Computed values

Compound  Symmetry  Case  Theory  Remark  Highest zone-center phonon [cm-1]  observed
InTe  #225  -2% uniaxial strain along [001]  PBE+D3(BJ)  without LO-TO splitting  112  -
Fe2CoPd  P-6m2  -  EAM (force field)  without LO-TO splitting  279  -
Y3LuO6  #146  -  MACE-MPA-0 (machine-learned potential)  without LO-TO splitting  572  -
TiIrO4  #65  +1% uniaxial strain along [001]  DFT (PBEsol)  without LO-TO splitting  767  -
PtCuGa2  P4/mmm  -  DFT (PBE)  without LO-TO splitting  234  -
ZnNiBi2  P-3m1  -  MACE-MPA-0 (machine-learned potential)  without LO-TO splitting  161  -
B4NP3  #160  -  PET-MAD-S 1.6 (machine-learned potential)  without LO-TO splitting  1012  -
WS2  -  sheet, -1% biaxial strain in its plane  SevenNet-0 (machine-learned potential)  without LO-TO splitting  410  -
MgZn2HgSe4  #25  -  DFT (PBE)  without LO-TO splitting  293  -
delafossite CuAlO2  #166  -1.2% biaxial strain in the (0001) plane  DFT (PBE)  without LO-TO splitting  738  unstrained CuAlO2 (rhombohedral delafossite, R-3m): highest zone-centre phonon 767.2 cm⁻¹ (Raman spectroscopy)
HfTiV2O8  Cm  -  PET-OMat-S (machine-learned potential)  without LO-TO splitting  798  -
Pt5B  #139  -  PET-OMat-S (machine-learned potential)  without LO-TO splitting  773  -
LiBiO3  #148  -  DFT (PBEsol)  without LO-TO splitting  540  -
Mo3SnS5Se3  #156  -  GFN1-xTB (tight binding)  doubtful: it relaxed to a cell whose proportions differ from the given one's by over 8%; without LO-TO splitting  388  -
TiSiC2  #160  -  optB88-vdW  without LO-TO splitting  733  -
NaSr2Ta3O10  #123  -  DFT (PBE)  without LO-TO splitting  908  -
Mg4SeTe3  #156  -  SevenNet-l3i5 (machine-learned potential)  without LO-TO splitting  275  -
Ga2Al2PAs3  #115  +0.5% biaxial strain in the (001) plane  r2SCAN meta-GGA  without LO-TO splitting  423  -
SrPbTiSnO6  #99  -  DFT (PBEsol)  without LO-TO splitting  745  -
NbP  #109  -3% uniaxial strain along [110]  r2SCAN meta-GGA  without LO-TO splitting  393  unstrained NbP (non-centrosymmetric body-centred tetragonal (NbAs type), I41md): highest zone-centre phonon 389.2 cm⁻¹ (single crystal, 300 K, polarized micro-Raman)
Ge3Si  #156  -1.5% uniaxial strain along [0001]  DFT-LDA  without LO-TO splitting  409  -
Ru4GeSi3  R3  -  MACE-MPA-0 (machine-learned potential)  without LO-TO splitting  416  -
MgCd3Cu2O6  #156  -  SevenNet-l3i5 (machine-learned potential)  without LO-TO splitting  508  -
AlB2N2P  #156  -  MACE-MPA-0 (machine-learned potential)  without LO-TO splitting  929  -
LaSc2S4I  #123  -  DFT (PBEsol)  without LO-TO splitting  315  -
SrCuSnO4  I4mm  -  MACE-MPA-0 (machine-learned potential)  without LO-TO splitting  587  -
InGa4AsSb4  #160  -  PET-OMat-S (machine-learned potential)  without LO-TO splitting  212  -
Li3In  #221  -  SevenNet-0 (machine-learned potential)  without LO-TO splitting  320  -
Li2Ag2SeTe  #99  -  PET-MAD-S 1.6 (machine-learned potential)  without LO-TO splitting  283  -
In2PSb  #115  -  r2SCAN meta-GGA  without LO-TO splitting  294  -
SrMg2Al  #123  -  PET-MAD-S 1.6 (machine-learned potential)  without LO-TO splitting  234  -
WMoS4  -  ultrathin sheet  r2SCAN meta-GGA  without LO-TO splitting  456  -